DFT results

- trigonal AuCu5Sn6 (No. 164), indium atom occupying a tin lattice site (In_{Sn}) (site 3 of 3), 16.7% In: PBE cell parameter a 4.212 angstrom, lattice constant c 15.57 angstrom, average bond length at the dopant site (6 nearest neighbors) 2.788 angstrom, relative variation of the volume per atom -0.773 %
- chalcopyrite CdGeAs2: r2SCAN cell parameter a 5.981 angstrom, lattice constant c 11.30 angstrom, D_calc 5.504 g/cm³, average nearest-neighbor distance 2.496 angstrom, min. internuclear distance 2.446 angstrom; vs lab value: a = 5.942 Å (chalcopyrite, X-ray diffraction), density 5.58 g/cm³ (single crystal, 298 K)
- Li3Pb (Fm-3m), Bi substituting for Pb, 1 in 8: PBEsol cell parameter a 6.610 angstrom, average bond length at the dopant site (8 nearest neighbors) 2.862 angstrom, relative variation of the volume per atom 0.209 %
- tetragonal Co2NiSi6 (No. 139), copper atom occupying a nickel lattice site (Cu_{Ni}), 1 in 5: PBE cell parameter a 3.804 angstrom, lattice constant c 16.18 angstrom, average bond length at the dopant site (8 nearest neighbors) 2.396 angstrom, relative variation of the volume per atom 0.522 %
- monoclinic Hf2Zr2SiN3 (No. 12): PBE (remark: doubtful: the cells may differ in a second way, such as a distortion that only some of them made, so their differences needn't come from the stated change) cell parameter a 5.585 angstrom, unit-cell edge length b 3.221 angstrom, lattice constant c 12.27 angstrom, D_calc 9.254 g/cm³, average nearest-neighbor distance 2.321 angstrom, mean bond length at the Si site for 6-fold coordination 2.866 angstrom
- hexagonal SrAu5 (No. 191): r2SCAN (remark: doubtful: the k-mesh, or the interpolation on it, may be too coarse) cell parameter a 5.638 angstrom, lattice constant c 4.641 angstrom, D_calc 13.94 g/cm³, average nearest-neighbor distance 2.897 angstrom, mean bond length at the Sr site for 18-fold coordination 3.519 angstrom; vs lab value: a = 5.627, c = 4.616 Å (diffraction)
- tetragonal BaFeCoAs2 (No. 119), nickel atom occupying an iron lattice site (Ni_{Fe}), 1 in 5: PBE cell parameter a 3.924 angstrom, lattice constant c 12.93 angstrom, average bond length at the dopant site (4 nearest neighbors) 2.375 angstrom, relative variation of the volume per atom 0.288 %
- PtS2 (P-3m1): PBE+D3(BJ) cell parameter a 3.583 angstrom, lattice constant c 4.669 angstrom, D_calc 8.293 g/cm³, average nearest-neighbor distance 2.395 angstrom, average spacing between adjacent layers 4.669 angstrom; vs lab value: a = 3.543, c = 5.039 Å (Cd(OH)2 type, 293 K, X-ray powder diffraction), density 7.66 g/cm³ (298 K)
- orthorhombic AgTaS3 (No. 63): PBEsol cell parameter a 3.334 angstrom, unit-cell edge length b 13.94 angstrom, lattice constant c 7.701 angstrom; vs lab value: a = 3.376, b = 14.061, c = 7.749 Å (diffraction, on the paper's own axes)
- trigonal HfTa2C3 (No. 164): PBEsol cell parameter a 3.176 angstrom, lattice constant c 7.776 angstrom, D_calc 14.09 g/cm³, average nearest-neighbor distance 2.237 angstrom, min. internuclear distance 2.226 angstrom
- tetragonal Fe2CoNi (No. 123): PBE cell parameter a 2.905 angstrom, lattice constant c 5.458 angstrom, D_calc 8.267 g/cm³, average nearest-neighbor distance 2.464 angstrom, min. internuclear distance 2.462 angstrom
- hexagonal YAuO2 (No. 194), hydrogen atom occupying an oxygen lattice site (H_{O}), under -1.5% of biaxial strain in the (0001) plane, 1 in 16: PBE cell parameter a 3.528 angstrom, lattice constant c 12.08 angstrom, average bond length at the dopant site (4 nearest neighbors) 2.161 angstrom, relative variation of the volume per atom -1.310 %